First-principles data

[PET-OMat-S (machine-learned potential)] indium oxyfluoride (InOF) in Fddd, No. 70, +6.75% [100]/[010] shear strain (remark: without LO-TO splitting): highest zone-center phonon = 595 cm⁻¹
[DFT-PBEsol] HfVN2 in P-6m2, No. 187, under biaxial strain of +2.4% in the (0001) plane: strain normal to the (0001) plane = -1.281 %
[DFT-r2SCAN] cubic sodium tetraselenophosphate: formation energy = -0.91 eV per atom
[SevenNet-l3i5+D3(BJ) (machine-learned potential)] ordered Ga0.5Al0.5BN2 in Amm2, No. 38, ε_[100] = -1%, uniaxial: energy relative to the unstrained cell = 1.190 meV/atom, uniaxial stress, positive in tension = -4.698 GPa
[DFT-PBEsol] In5GaP5Sb in P3m1: shear modulus (Hill average) = 29.35 GPa, Young's modulus (Hill average) = 76.07 GPa, elastic constant C11 = 103.2 GPa, elastic constant C12 = 43.59 GPa, elastic constant C13 = 34.37 GPa, elastic constant C33 = 128.4 GPa
[PET-MAD-S 1.6 (machine-learned potential)] NiZnSn8 in C222, No. 21, biaxially strained by +1.5% in the (100) plane, cell otherwise fixed: energy relative to the unstrained cell = 3.475 meV/atom, mean in-plane stress, positive in tension = 1.436 GPa
[DFT-PBEsol] Li2AuGe in F-43m: formation energy = -0.51 eV per atom
[DFT-PBEsol] pyrite-type osmium diselenide, under biaxial strain of -1.2% in the (001) plane: theoretical band gap = 0.00 eV
[DFT-PBE] SrCa2Pd3O6 in P2/m, on the lattice of SrCa2Cu3O6: theoretical band gap = 0.00 eV
[PET-OMAD-S (machine-learned potential)] gamma-TiCu in P4/nmm, at 2 GPa (remark: without LO-TO splitting): highest zone-center phonon = 310 cm⁻¹
[DFT-PBEsol] ordered Sn0.5Si0.5O2 in C2, No. 5, at p = 2 GPa: lattice constant a = 5.013 Å, lattice constant b = 9.145 Å, lattice constant c = 8.510 Å, density = 3.589 g/cm³, mean distance to the nearest neighbour = 1.701 Å, shortest distance from O to its first shell of neighbours = 1.622 Å
[DFT-PBEsol] Al5GaN6 in P31m, No. 157, ε_[0001] = -4.5%, uniaxial: lowest optical phonon at the zone centre (negative if imaginary) = 210.2 cm⁻¹, mean electronic relative permittivity = 4.705, long-wavelength refractive index (mean over directions) = 2.169, birefringence (extraordinary less ordinary index) = 0.039
[DFT-r2SCAN] RhCoAs in Pnma: magnetic moment = 0.27 μB per atom
[EAM (force field)] FeCo2Pt in C2/m, No. 12: shear modulus (Hill average) = 78.70 GPa, Young's modulus (Hill average) = 213.3 GPa, Poisson's ratio (Hill average) = 0.355, longitudinal speed of sound in a polycrystal = 5.139 km/s, transverse speed of sound in a polycrystal = 2.436 km/s, elastic Debye temperature = 361.0 K
[DFT-r2SCAN] In2CN in R-3m, No. 166: formation energy = 0.74 eV per atom
[SevenNet-0 (machine-learned potential)] Ni5AuZn6 in Pmmm, No. 47, under biaxial strain of +2% in the (100) plane (remark: doubtful: it relaxed to a cell whose proportions differ from the given one's by over 8%): volume = 12.8 Å³ per atom
[PET-OMAD-S+D3(BJ) (machine-learned potential)] alpha-zinc sulfate, ε_[010] = -0.8%, uniaxial: volume = 11.1 Å³ per atom; vs measured: unstrained ZnSO4 (Pnma): volume = 11.48 Å³/atom (diffraction)
[DFT (LDA)] SnGeTe2 in P21/m: theoretical smallest direct gap = 0.280 eV
[PBE+SOC] ordered Mg0.25Cd0.25Zn0.5S in Pm, No. 6: theoretical smallest direct gap = 1.879 eV
[DFT-PBE] Zr2W3N5 in R-3m, No. 166: density of states within about 0.2 eV of the Fermi level = 0.520 states/eV per atom
[mBJ] bütschliite K2CaC2O6, under biaxial strain of +1.5% in the (0001) plane: hole mass (harmonic mean over directions) = 3.284 m_e
[vdW-DF-C09] CdCl2-type nickel chloride, under biaxial strain of -1% in the (0001) plane (remark: doubtful): electron effective mass = 1.46 electron masses
[DFT-PBE] W2IrCo2B5 in Imm2, No. 44: lattice constant a = 2.877 Å, lattice constant b = 15.31 Å, lattice constant c = 4.570 Å
[DFT-r2SCAN] LiLa2FeO6 in R-3, No. 148, under biaxial strain of -2.4% in the (0001) plane: hole mass (harmonic mean over directions) = 1.198 m_e, largest spin moment on one atom = 2.514 μB, energy relative to the unstrained cell = 10.89 meV/atom, mean in-plane stress, positive in tension = -6.255 GPa
[PET-OMat-S (machine-learned potential)] Au3Ga in Pm-3m, No. 221: volume = 17.7 Å³ per atom
[DFT-PBEsol] B1-molybdenum mononitride in Fm-3m, No. 225 (remark: without LO-TO splitting): highest zone-center phonon = 194 cm⁻¹
[DFT-HSE06] ordered TiPtSi0.5Ge0.5 in P-4m2, No. 115, ε_[100] = -1.2%, uniaxial: theoretical band gap = 1.61 eV
[PET-OMAD-S (machine-learned potential)] PtAg3Sn4 in P2/m, No. 10: bulk modulus = 79 GPa
[optB88-vdW] B1 calcium sulfide: shear modulus (Hill average) = 42.94 GPa, Young's modulus (Hill average) = 104.3 GPa, elastic constant C11 = 136.7 GPa, elastic constant C12 = 23.12 GPa, elastic constant C44 = 35.57 GPa
[PET-OMat-S (machine-learned potential)] ZrGeH3 in Cmcm, No. 63: volume = 10.4 Å³ per atom
[optB88-vdW] titanium disulfide (TiS2) in P-3m1, No. 164: density of states within about 0.2 eV of the Fermi level = 0.126 states/eV per atom
[MACE-MPA-0 (machine-learned potential)] KBiHf2Se6 in P4/mmm, No. 123: formation energy = -0.86 eV per atom